PtHfGe [Pnma] by DFT (PBEsol) => density 14.95 g/cm3, energy above the lowest-energy combination of other phases 21 meV atom⁻¹, D(EF) 0.07 per eV per atom
MgB9N [R-3m] by r2SCAN meta-GGA => cell volume per atom 7.9 Å³/atom [measured: volume = 7.96 Å³/atom (293 K, diffraction)]
Y5Ge2Sb2 [Cmce] by r2SCAN meta-GGA => root mean square Fermi velocity 2.09 10⁵ m/s, unscreened plasma frequency along a 1.48 eV, b-axis plasma frequency 1.95 eV, c-axis plasma frequency 1.95 eV
Tl2GeS3 [P-1] by HSE06 hybrid DFT => cell volume per atom 29.4 Å³/atom
Cu4GeO4 [P42/n] by phonons at Γ and the response to a field (r2SCAN) => relative permittivity εr (static, AMSET input) 10.3, effective POP energy 38 meV
α-AlCaF5 by r2SCAN+rVV10 => cell volume per atom 12.9 Å³/atom [measured: volume = 13.09 Å³/atom (diffraction)]
BeCd3S4 (102) [I-42m] by r2SCAN meta-GGA => surface energy 0.48 J/m²
Cs2ScInF6 [Fm-3m] by G₀W₀@r2SCAN => offset of the lowest direct bandgap above the fundamental bandgap in one-shot GW before excitonic corrections 0.29 eV
SnLa2S5 [Pbam] by r2SCAN+rVV10 => bulk modulus B0 82 GPa
orthorhombic MoF6 (201) by r2SCAN+rVV10 => surface energy 0.14 J/m²
NaGd4S5 [I4/m], (130) surface by r2SCAN meta-GGA => surface energy 0.64 J/m²
LuNaO2 [R-3m] by r2SCANh (remark: without LO-TO splitting) => top zone-centre optical mode 515 cm-1
behierite (TaBO4), temperature: 300, mass of: Ta, mass: 91.2 by Boltzmann equation in r2SCAN, with Ta's mass set to 91.2 => directionally averaged κL at 300 K from the r2SCAN phonon BTE with one element's mass altered 47.43 W m-1 K-1, maximum directional κL at 300 K from the r2SCAN phonon Boltzmann transport equation with one element's mass modified 55.38 W m-1 K-1, lowest directional κL at 300 K (r2SCAN, phonon BTE, mass of one element altered) 43.45 W m-1 K-1, lattice thermal conductivity anisotropy κ_max/κ_min at 300 K with one element's mass changed (BTE, r2SCAN) 1.27, direction-averaged κL at 300 K without isotope scattering (r2SCAN phonon BTE, modified atomic mass for one element) 47.64 W m-1 K-1, mean relative phonon linewidth at 300 K (BTE, r2SCAN, one element's mass changed) 0.59 %
Ga2SrSe2S2 [Fddd] by HSE06 hybrid DFT => theoretical E_gap 3.30 eV
RuLuGe [Pnma] by r2SCAN meta-GGA => shear modulus 52 GPa, Young's modulus E 139 GPa
Cd3K2Cs2O5 (100) [P-1] by r2SCAN meta-GGA => surface energy 0.38 J/m²
Ga4CdSb4S [R3m] by r2SCAN meta-GGA => E_f -0.34 eV atom⁻¹
Ca2SrO3 [P-3m1] by r2SCAN0 (remark: without LO-TO splitting) => top zone-centre optical mode 521 cm-1
OsNbB (110) [Pbam] by r2SCAN meta-GGA => E_vac − EF 3.90 eV
Ba2MgCoV2F14 [C2/c] by Slack's formula on r2SCAN+U's elastic constants => phonon thermal conductivity at T = 300 K (Slack model) 0.6 W m-1 K-1
Pt6B (111) [C2/c] by r2SCAN meta-GGA => surface energy 1.72 J/m²
Co3U2Si (10-10) [P6_3/mmc] by r2SCAN meta-GGA => surface energy 2.25 J/m²
AlSiO3 [P-31m] by r2SCAN meta-GGA => highest principal lattice thermal conductivity (LTC) at 300 K from an r2SCAN phonon BTE calculation 68.60 W m-1 K-1
BiO2 [C2/c] by AMSET (on r2SCAN's bands) => photodiode electron mobility μn 21.5 cm²/(V s), mobility μp of holes in the photodiode material 2.7 cm²/(V s)
CuSb [P63/mmc], (10-10) surface by r2SCAN+rVV10 => surface energy 0.67 J/m²
Cu2PS4 [I-42m] by r2SCAN meta-GGA => largest site-resolved magnetic moment 0.20 Bohr magnetons, magnetisation μ0M 0.07 T, Fermi-level spin polarization magnitude 64 %, ferromagnetic stabilization energy relative to the lowest competing magnetic order 8 meV per magnetic atom
ScLiO2 [I4_1/amd] by Boltzmann equation in r2SCAN => Wigner coherence term as a fraction of the total lattice thermal conductivity at 300 K (r2SCAN, Boltzmann transport) 12.00 %, κL anisotropy (max/min) at 300 K from the r²SCAN phonon BTE 1.11, lattice contribution to the thermal conductivity along the least conducting axis at 300 K, calculated by solving the BTE with the r²SCAN functional 5.25 W m-1 K-1, mean relative phonon linewidth at 300 K (BTE, r2SCAN) 6.40 %, direction-averaged lattice contribution to the thermal conductivity at 300 K from Boltzmann transport theory at the r2SCAN level 5.62 W m-1 K-1, r²SCAN κl,avg at T = 300 K and grain size d = 20 nm 2.9 W m-1 K-1
Ba2Rh2Sn [C2/c] by the Boltzmann equation for a metal (on r2SCAN's electron-phonon coupling, with PBEsol's spin-orbit correction) => r2SCAN electron mean free path at 300 K, including any spin-orbit correction 2.8 nm, ρph(300 K) 124.02 μΩ cm, electrical resistivity of a square nanowire 8 nm wide at 300 K (r2SCAN, with any SOC correction) 125.9 μΩ cm, electron Drude lifetime τD at T = 300 K from r2SCAN, with spin–orbit correction if any 6.6 fs, maximum-to-minimum directional resistivity ratio from r2SCAN with any spin-orbit coupling correction 3.04, ρph(300 K) along the best-conducting direction (r2SCAN, SOC-corrected where applicable) 72.46 μΩ cm
BiThSb [P4/nmm] by vdW-DF-cx => E_f -0.67 eV atom⁻¹
YAlGeO5 [Pbam], temperature: 300 by Boltzmann equation in the hybrid HSE06 => orientationally averaged κph at T = 300 K from the BTE with HSE06 force constants 10.06 W m-1 K-1, HSE06-BTE phonon thermal conductivity at 300 K, minimised over all directions 8.38 W m-1 K-1, lattice thermal conductivity anisotropy ratio κ_max/κ_min at 300 K (BTE, HSE06) 1.35, mean relative phonon linewidth at 300 K (BTE, HSE06) 1.34 %, coherence fraction κC/κL at 300 K (HSE06, BTE) 6.45 %
β-Al2Ca3N4 (101) by r2SCAN meta-GGA => surface energy 1.17 J/m²
BaZnO2 [P3121] by r2SCAN meta-GGA => highest principal lattice thermal conductivity (LTC) at 300 K from an r2SCAN phonon BTE calculation 3.17 W m-1 K-1